[PBE+rVV10L] rhombohedral MoS2, freestanding sheet, 3 layers (remark: doubtful): ionization potential = 5.51 eV; vs expt.: MoS2 (2H monolayer, P63/mmc): ionisation energy = 6.02 eV (monolayer, UPS)
[HSE06 hybrid DFT] InGaAlAs3 (11-20) surface (P3m1), 4.2 Å film: calculated smallest valence-to-conduction band gap at the same k-point = 2.450 eV
[DFT (PBEsol)] GeSc2SeTe3 (Imm2), neutral Se vacancy, 35-atom cell (remark: doubtful: the moment doesn't fit the electron count, so bands are partly filled on this k-mesh): total spin moment per cell = 0.586 Bohr magnetons, maximum site-projected spin moment = 0.130 Bohr magnetons
[DFT (PBEsol)] K4ZnAs2 (11-20) surface (R-3m), 5.7 Å film: ionization potential = 2.13 eV
[MACE-MPA-0 (machine-learned potential)] Sr4Sb4BiP3 (I4mm): formation enthalpy = -0.62 eV atom⁻¹
[r2SCAN meta-GGA] Hf2Ti2NbN5 (Imm2): D(E) averaged from about 0.4 eV below to about 0.4 eV above EF = 0.420 states/eV per atom
[PBEsol+D3(BJ)] ordered Sn0.5Si0.5O2 (100) surface (P-421m), 4.5 Å film (remark: doubtful: it includes the strain energy of another functional's geometry): surface energy = 0.98 J m-2
[SCAN] Ba2FeNbO6 (P4/mmm) (remark: not the ground state; doubtful: it includes the strain energy of another functional's geometry): formation enthalpy = -2.83 eV atom⁻¹
[DFT (PBEsol)] Bi3SbSe2Te4 (010) surface (Cm), 4.3 Å film: EA = 3.63 eV
[r2SCAN meta-GGA] Ti3InO6 (R3) (remark: doubtful: it includes the strain energy of another functional's geometry): ΔH_mix relative to Ti2O3 (R-3c) and In2O3 (R-3c) = 78.42 meV/atom
[r2SCAN meta-GGA] OsSe2 (Pnnm), (010) surface, 14.9 Å film: ionization potential = 5.08 eV
[PBE+D3(BJ)] ordered BiSbSe1.5Te1.5 (Pm), freestanding sheet, 1 layer: energy of cleavage = 0.42 J m-2
[r2SCAN meta-GGA] WRuO4 (P-421m), neutral W monovacancy, 24-atom cell: D(E) averaged from about 0.4 eV below to about 0.4 eV above EF = 0.335 states/eV per atom
[PBE+D3(BJ)] ordered MgTe0.25Se0.75 (R3m), under -3% of biaxial strain in the (0001) plane (on the ordered crystal's own axes): calculated max. energy gap near EF = 1.353 eV, calculated energy separation between the highest filled and lowest empty states = 1.353 eV
[r2SCAN meta-GGA] ordered Hg0.5Zn0.5S (P3m1): cell length a = 3.970 Å, cell parameter along the c axis = 19.88 Å
[PW91] ordered Ge0.5Si2.5N4 (Pm), neutral N monovacancy (site 5 of 8), 28-atom cell (remark: doubtful): total spin moment per cell = 0.500 Bohr magnetons, maximum site-projected spin moment = 0.137 Bohr magnetons
[HSE06@PBE] GaAlS3 (100) surface (C2/m), 15.1 Å film: ionization potential = 6.99 eV
[DFT (PBEsol)] B2 CuZn: formation enthalpy = -0.10 eV atom⁻¹; vs expt.: formation enthalpy = -23.45 kJ/mol (β′, 298 K)
[revPBE] Sb4S3Te3 (C2/m), (010) surface, 4.1 Å film: calculated band-gap energy = 1.33 eV
[DFT (PBEsol)] GaB3As3Sb (Pmm2), neutral B-on-As antisite defect (site 2 of 3), 32-atom cell, from the pure elements: formation energy E_f = 0.89 eV
[DFT-LDA] GaAl5As6 (100) surface (C2/m), 20.0 Å film (remark: doubtful): D(E) averaged from about 0.2 eV below to about 0.2 eV above EF = 0.254 states/eV per atom
[MACE-MPA-0 (machine-learned potential)] MgZn3O4 (P3m1), neutral Zn vacancy (site 1 of 3), 32-atom cell, from the pure elements: formation energy E_f = 4.43 eV
[HSE06@PBE] stishovite (SiO2) (P42/mnm), (100) surface, 8.4 Å film: calculated band-gap energy = 6.68 eV; vs expt.: bulk SiO2 (P42/mnm): optical gap = 8.75 eV (single crystal, 290 K, optical absorption threshold)
[DFT (PBEsol)] Lu2VAsO8 (I-4m2): B0 = 146 GPa
[DFT (PBEsol)] HfTi5N6 (C2/m): cell length a = 9.533 Å, length of lattice vector b = 4.267 Å, cell parameter along the c axis = 6.036 Å, crystal density = 7.154 g/cm3, average nearest-neighbor distance ⟨dNN⟩ = 2.089 Å, angle β between the conventional lattice vectors a and c = 108.4 degrees
[MACE-MPA-0+D3(BJ) (machine-learned potential)] LaTaO4 (010) surface (C2/c), 17.1 Å film: surface energy = 1.35 J m-2
[r2SCAN meta-GGA] baddeleyite-type HfO2 (001) surface, 7.9 Å film (remark: doubtful: a label or description may not fit the structure that was computed): ionization potential = 7.53 eV
[WC] rock-salt SrO, P substitutional on O, 1 in 16: total spin moment per cell = 1 Bohr magnetons, maximum site-projected spin moment = 0.490 Bohr magnetons
[DFT (PBE)] Al2ScGaO6 (Cm): effective mass of electrons = 0.37 m0
[SevenNet-l3i5 (machine-learned potential)] ordered Sn2.5Ge0.5N4 (Pm): B0 = 75 GPa
[PBE+D3(BJ)] TiPS3 (R-3), freestanding sheet, 3 layers: average nearest-neighbor distance ⟨dNN⟩ = 2.148 Å, height difference Δz between the highest and lowest atoms = 15.41 Å, mean interlayer spacing ⟨d⟩ = 6.118 Å
[DFT-LDA] FeNiB2 (010) surface (Pmn21), 10.2 Å film (remark: doubtful): work function φ = 4.52 eV